First-principles data

PBEsol+D3 run on Al2SeS [P63mc, no. 186] finished: mean electron mass = 0.49 electron masses
DFT (PBEsol) run on PdNiGe2 [Pmn21, no. 31] finished: volume = 15.0 Å³ per atom
SevenNet-0 (machine-learned potential) run on MgHf2O5 [Cmcm], -2.4% uniaxial strain along [010] finished: energy relative to the unstrained cell = 4.514 meV/atom, uniaxial stress, positive in tension = -4.368 GPa
DFT (PBE) run on Hf3TaSe7Te [P3m1, no. 156], -3% axial strain in the [0001] direction finished: density of states within about 0.4 eV of the Fermi level = 0.284 states/eV per atom
DFT (PBEsol) run on Pd8PI [P-4, no. 81], +1% axial strain in the [110] direction finished: theoretical band gap = 0.00 eV
AM05 run on HfWN2 [P-6, no. 174] finished: density of states within about 0.4 eV of the Fermi level = 0.157 states/eV per atom
PBE+D3(BJ) run on In8Te2Se3S3 [P3m1, no. 156] (remark: without LO-TO splitting) finished: top optical phonon = 255 cm⁻¹
MACE-MPA-0+D3(BJ) (machine-learned potential) run on γ-indium monoselenide [R3m, no. 160] finished: volume = 30.2 Å³ per atom
DFT (PBE) run on MgZn5Se6 [Cm, no. 8] finished: density = 4.718 g/cm³, mean distance to the nearest neighbour = 2.491 Å, lattice constant a = 15.15 Å, lattice constant b = 4.083 Å, lattice constant c = 9.746 Å, β of the conventional cell = 105.6 °
GW (G₀W₀@PBE) run on W3MoSe6Te2 [Pmm2, no. 25], sheared by +5.4% between the [010] and [001] axes finished: theoretical smallest direct gap = 1.138 eV
RPBE run on gallium antimonide [I-4m2, no. 119], uniaxial strain ∥ [110]: -2.25%, transverse dimensions constant finished: lowest optical phonon at the zone centre (negative if imaginary) = 55.98 cm⁻¹
DFT (PBEsol) run on HfZr3Si4 [Pm, no. 6], sheared by +1.2% between the [100] and [010] axes finished: theoretical band gap = 0.00 eV
DFT (PBEsol) run on ScNi6C2Te2 [Pm], -1.2% biaxial strain in the (100) plane finished: density of states within about 0.4 eV of the Fermi level = 0.556 states/eV per atom, energy relative to the unstrained cell = 1.663 meV/atom, mean in-plane stress, positive in tension = -1.585 GPa
MACE-MPA-0 (machine-learned potential) run on Ti3Co3Ge2Si [P-6, no. 174] (remark: without LO-TO splitting) finished: top optical phonon = 409 cm⁻¹
DFT (PBEsol) run on BaSnNCl [R3m, no. 160] finished: volume = 24.0 Å³ per atom
SevenNet-l3i5 (machine-learned potential) run on AlCu [P4/mmm, no. 123] (remark: doubtful: it relaxed to a cell whose proportions differ from the given one's by over 8%) finished: elastic constant C44 = 25.03 GPa, Poisson's ratio (Hill average) = 0.401, longitudinal speed of sound in a polycrystal = 5.106 km/s, transverse speed of sound in a polycrystal = 2.079 km/s, elastic Debye temperature = 294.8 K
r2SCAN meta-GGA run on CoPdNi2Si8 [Cm, no. 8] finished: lattice constant a = 12.77 Å, lattice constant b = 3.826 Å, lattice constant c = 6.700 Å, density = 5.215 g/cm³, mean distance to the nearest neighbour = 2.317 Å, β of the conventional cell = 99.29 °
PET-OMat-S (machine-learned potential) run on In6PAs4Sb [P3m1, no. 156], uniaxial strain ∥ [0001]: +2.4%, transverse dimensions constant finished: energy relative to the unstrained cell = 4.690 meV/atom, uniaxial stress, positive in tension = 2.046 GPa
PBEsol+D3 run on Ga4SbN3 [P-43m] finished: density of states within about 0.2 eV of the Fermi level = 0.251 states/eV per atom
HSE06@PBE run on potassium trisulfide [Cmc21, no. 36] finished: theoretical band gap = 2.31 eV
DFT (PBE) run on Heusler NiRh2Sn finished: density = 10.70 g/cm³, mean distance to the nearest neighbour = 2.683 Å, lattice constant a = 6.196 Å, mean distance from the Ni site to its 8 nearest neighbours = 2.683 Å [experimental value: a = 6.136 Å (L2_1 Heusler, 293 K)]
HSE06@PBE run on H2CdO2, isolated sheet, -1% in-plane biaxial strain finished: theoretical smallest direct gap = 3.849 eV
EAM (force field) run on FeCo3PtNi3 [Pmm2, no. 25], +1.2% axial strain in the [010] direction finished: volume = 11.4 Å³ per atom
AM05 run on GaB3P4 [P-43m, no. 215] finished: shear modulus (Hill average) = 112.0 GPa, Young's modulus (Hill average) = 264.3 GPa, elastic constant C11 = 257.1 GPa, elastic constant C12 = 78.19 GPa, elastic constant C44 = 130.1 GPa
DFT (PBE) run on TaW2Mo [P2/m], +0.75% biaxial strain in the (001) plane finished: density of states within about 0.2 eV of the Fermi level = 0.385 states/eV per atom, mean Fermi velocity = 7.492 10⁵ m/s
DFT (PBEsol) run on GeHfO4 [P21/m, no. 11], +3% axial strain in the [100] direction finished: volume = 17.7 Å³ per atom [experimental value: unstrained GeHfO4 (I41/a): volume = 10.34 Å³/atom (diffraction)]
HSE06 hybrid DFT run on HgMnTe2 [P-4m2, no. 115] (remark: not the ground state) finished: largest spin moment on one atom = 4.490 μB
PET-OMat-S (machine-learned potential) run on RuCoAl2 [P4/mmm], +2% uniaxial strain along [110] finished: volume = 12.8 Å³ per atom
DFT (PBEsol) run on BaTiGa4 [P6/mmm, no. 191] finished: net moment = 0.18 μB per atom
HSE06@PBE run on Sn2S3Se [Pmc21], +2.4% uniaxial strain along [010], other dimensions held finished: theoretical band gap = 1.29 eV
rigid-ion Morse (force field) run on Ba2TiSnO6 [Fm-3m], +2.25% biaxial strain in the (110) plane finished: volume = 13.8 Å³ per atom
r2SCAN meta-GGA run on RbKNb2O6 [P4/mmm, no. 123], -0.8% axial strain in the [001] direction finished: energy relative to the unstrained cell = 1.021 meV/atom, uniaxial stress, positive in tension = -3.180 GPa